Ga2(HPO3)3·4H2O (P21): theory against experiment

Volume: calculated: r²SCAN 10.06 Å³/atom | measured: 10.00 Å³/atom (293 K, diffraction)